First-principles data

Fe2NiB2 (space group P2/m)
functional: r2SCAN
magnetic moment: 1.01 μB per atom

Al2 Ga3 N2 Sb3 (space group I-4m2)
functional: r2SCAN
crystal density: 5.403 g/cm^3
average nearest-neighbor distance: 2.268 Å
lattice constant a: 3.794 Å
lattice parameter c: 28.04 Å
avg. NN distance at the Sb site (4 neighbors): 2.596 Å

Ir1 Pt1 Si1 (space group P4/nmm)
functional: r2SCAN+rVV10
E_f: -0.49 eV atom⁻¹

Cd1 Hf1 O4 Zn1 (space group Amm2)
functional: r2SCAN
remark: doubtful
hole conductivity effective mass (directional harmonic mean): 1.729 mₑ

Cd1 S4 Te2 Zn5 (space group P3m1)
functional: SevenNet-0 (machine-learned potential)
cell volume per atom: 24.2 Å3/atom

F1 Mn1 Te1 (space group P3m1)
functional: rVV10
remark: not the ground state; without LO-TO splitting
highest optical phonon frequency at Γ: 255 1/cm

Cd3Hg2S4Te (space group R3m)
functional: r2SCAN
crystal density: 6.027 g/cm^3
average nearest-neighbor distance: 2.578 Å
lattice constant a: 4.257 Å
lattice parameter c: 52.37 Å
avg. NN distance at the Hg site (4 neighbors): 2.648 Å

Hg3Al3S3IBr2 (space group P31m)
functional: PBEsol
crystal density: 5.331 g/cm^3
average nearest-neighbor distance: 2.529 Å
lattice constant a: 6.337 Å
lattice parameter c: 9.542 Å
nearest-neighbor distance averaged over Br atoms: 2.236 Å
nearest-neighbor distance averaged over I atoms: 2.474 Å

Ge2 H3 Li1 O5 (space group P1)
functional: HSE06
E_f: -1.24 eV atom⁻¹

Hg4Br5ClI2 (space group Fmm2)
functional: evGW0@r2SCAN
theoretical bandgap: 2.62 eV

Ag2 O4 Pb1 Zn1 (space group I-4)
functional: r2SCAN
remark: without LO-TO splitting
highest optical phonon frequency at Γ: 549 1/cm

rock-salt ZrN (space group Fm-3m), (111) biaxial strain, ε = +1.5%
functional: PBEsol
phonon contribution to the basal-plane electrical resistivity at 300 K: 12.33 μΩ cm
phonon-induced electrical resistivity in the c direction at 300 K: 12.05 μΩ cm
electron-phonon coupling strength λ: 0.707
electron mean free path at 300 K: 5.772 nm
measured: unstrained ZrN (Fm-3m): electron–phonon coupling constant = 0.6266 (by McMillan's formula); unstrained ZrN (cubic (A1), Fm-3m): resistivity = 13.6 μΩ cm; unstrained ZrN (fcc, Fm-3m): resistivity = 21 μΩ cm

B1 Pb1 Ti3 (space group Pm-3m)
functional: mBEEF
E_f: -0.40 eV atom⁻¹

Cu3 Nb1 (space group P4/mmm)
functional: PET-OMAD-S (machine-learned potential)
frequency of the lowest Γ-point optical mode (negative values denote imaginary frequencies): 129.4 1/cm

Ca1 O6 Sb2 Sn1 (space group R3)
functional: PBEsol
shear modulus (VRH average): 25.96 GPa
Hill-averaged Young's modulus: 63.14 GPa
elastic stiffness c11: 114.3 GPa
elastic stiffness c12: 58.35 GPa
elastic stiffness c13: 4.16 GPa

FeB2O4 (space group C2/c)
functional: SCAN
remark: not the ground state
largest local magnetic moment (spin contribution): 3.688 μ_B

Te1 Zn1 (space group P3m1)
functional: TM
theoretical lowest direct band-gap energy E_dir: 1.521 eV
measured: Te1 Zn1 (cubic, F-43m): band gap = 2.28 eV (300 K, direct)

Mo1 Si8 W2 Zr1 (space group Pmmm)
functional: PBEsol
remark: without LO-TO splitting
highest optical phonon frequency at Γ: 421 1/cm

Cd1 Hg4 La1 (space group P4/mmm)
functional: AM05+SOC
theoretical bandgap: 0.00 eV

Ca1 Cu2 Si1 (space group R-3m)
functional: HSE12s
D(E) averaged from about 0.2 eV below to about 0.2 eV above EF: 0.236 states/eV per atom
average vF: 8.013 10⁵ m/s

Bi1 S2 Sc3 Te4 (space group R3m)
functional: rVV10
remark: without LO-TO splitting
highest optical phonon frequency at Γ: 257 1/cm

In1 Ir1 Rh1 Ti1 (space group I-4m2), (001) biaxial strain, ε = +1%
functional: r2SCAN
lattice constant a: 4.262 Å
lattice parameter c: 6.929 Å
crystal density: 12.08 g/cm^3
average nearest-neighbor distance: 2.746 Å
shortest Ti–neighbor distance in the first coordination shell: 2.746 Å
longest Ti bond length in the first coordination shell: 3.014 Å

Lu1 Mn2 Si2 (space group I4/mmm)
functional: r2SCAN
magnetic moment: 0.89 μB per atom

Au1 C1 Ta1 Ti1 (space group R3m)
functional: PET-MAD-S 1.6 (machine-learned potential)
frequency of the lowest Γ-point optical mode (negative values denote imaginary frequencies): 77.02 1/cm

D03-ordered Fe3Al
functional: PBEsol
frequency of the lowest Γ-point optical mode (negative values denote imaginary frequencies): 216.2 1/cm

Nb2 Te1 (space group P4/nmm)
functional: rVV10
frequency of the lowest Γ-point optical mode (negative values denote imaginary frequencies): 36.66 1/cm

LaYPtRh (space group Amm2)
functional: PET-MAD-S 1.6 (machine-learned potential)
frequency of the lowest Γ-point optical mode (negative values denote imaginary frequencies): 66.19 1/cm

Mg2SeTe (space group P3m1), at 4.5 GPa
functional: r2SCAN
frequency of the lowest Γ-point optical mode (negative values denote imaginary frequencies): 42.53 1/cm
directionally averaged lattice thermal conductivity κL at 300 K: 6.966 W/(m·K)
lattice thermal conductivity perpendicular to the c axis at 300 K: 7.256 W/(m·K)
lattice contribution to the c-axis thermal conductivity at 300 K: 6.387 W/(m·K)
direction-averaged lattice contribution to the thermal conductivity at 300 K with every element isotopically pure: 7.215 W/(m·K)

Cl4 In1 K2 Rb1 (space group P2/m), (001) biaxial strain, ε = -1.5%
functional: r2SCAN
lattice constant a: 7.684 Å
lattice constant b: 4.447 Å
lattice parameter c: 7.993 Å
crystal density: 2.697 g/cm^3
average nearest-neighbor distance: 3.154 Å
shortest In–neighbor distance in the first coordination shell: 3.215 Å

Mo1 Pt1 Rh1 Ru1 (space group Pmmm)
functional: PET-OMat-S (machine-learned potential)
frequency of the lowest Γ-point optical mode (negative values denote imaginary frequencies): 64.76 1/cm

RbCu3O2 (space group P-3m1)
functional: HSE06
remark: doubtful: two programs disagree under PBEsol
lattice parameter c: 5.336 Å

MnRh2Ga (space group Fm-3m), +0.75% uniaxial strain along [001]
functional: HSE06
cell volume per atom: 13.9 Å3/atom